First-principles data

When barium nickel trioxide (BaNiO3) (space group P63mc) is calculated with DSH, the theoretical E$_{g}$ (direct) is 3.971 eV.

When brownmillerite Ba$_{2}$In$_{2}$O$_{5}$ is calculated with PBEsol+D3, the theoretical E$_{g}$ (direct) is 0.956 eV. In the lab, it shows an optical gap of 2.94 eV (at an unstated temperature, by diffuse reflectance spectroscopy, on a polycrystal).

We ran HSE06 on SiO$_{2}$ (space group P6$_{3}$22) (-3% strain applied along the [1-100] axis) (remark: doubtful: the cells may differ in a second way, such as a distortion that only some of them made, so their differences needn't come from the stated change) and found that its theoretical E$_{g}$ (direct) is 7.483 eV and its directionally averaged hole effective mass (harmonic mean) is 1.870 m0. Experimentally, unstrained SiO2 (P42/mnm) has an optical gap of 8.75 eV (single crystal, 290 K, optical absorption threshold).

We ran HSE06 on CsPbGeO$_{3}$F (space group P-6m2) and found that its theoretical E$_{g}$ (direct) is 4.427 eV.

We ran HSE06 on orthorhombic Bi$_{2}$Se$_{3}$ (space group Pnma) (+0.75% shear, axes [010] and [001]) and found that its theoretical E$_{g}$ (direct) is 1.515 eV. In the lab, unstrained Bi2Se3 (R-3m) shows a band gap of 0.3 eV (298 K).

When CH$_{6}$F$_{6}$N$_{3}$Sb (space group R-3m) is calculated with r2SCAN+D3(BJ), the theoretical E$_{g}$ (direct) is 3.667 eV.

When AgCuCdSiTe$_{4}$ (space group I-4) is calculated with HSEsol, the theoretical E$_{g}$ (direct) is 1.067 eV.

We ran evGW0@r2SCAN on In3Ga4AlAs8 (space group Pm) (-1% biaxial strain in the (010) plane) and found that its theoretical E$_{g}$ (direct) is 0.879 eV.

When 1T-HfSe$_{2}$ (space group P-3m1) (+3% strain applied along the [0001] axis) is calculated with vdW-DF2, the theoretical E$_{g}$ (direct) is 1.477 eV. Experiment gives unstrained HfSe2 (1T, P-3m1) a smallest direct gap of 2.02 eV (reflectivity).

We ran evGW0@r2SCAN on BeZn$_{3}$S$_{3}$Se (space group Cm) and found that its theoretical E$_{g}$ (direct) is 4.069 eV.

We ran HSE06+D3(BJ) on C$_{4}$H$_{9}$NO$_{4}$Se (space group Pc) (ε$_{biax}$ = -0.8% in the (001) plane) and found that its theoretical E$_{g}$ (direct) is 5.282 eV and its directionally averaged hole effective mass (harmonic mean) is 2.169 m0.

We ran TPSSh on C10H6Se2 (space group P-1) (at 1 GPa) and found that its theoretical E$_{g}$ (direct) is 2.956 eV.

When Ga2IBr (space group C2/m) (-0.8% biaxial strain in the (001) plane) is calculated with r2SCAN+D3(BJ), the theoretical E$_{g}$ (direct) is 0.865 eV.

We ran LDA on PbHgSe$_{2}$ (space group Pmc2$_{1}$) and found that its theoretical E$_{g}$ (direct) is 1.051 eV.

We ran GW (G₀W₀@PBEsol) on Li$_{6}$TaBiO$_{8}$ (space group Fmm2) (-1% strain applied along the [010] axis) and found that its theoretical E$_{g}$ (direct) is 4.307 eV.

When Mg$_{2}$SnO$_{4}$ (space group C2/m) (+0.75% strain applied along the [100] axis) is calculated with RS-DDH, the theoretical E$_{g}$ (direct) is 5.447 eV.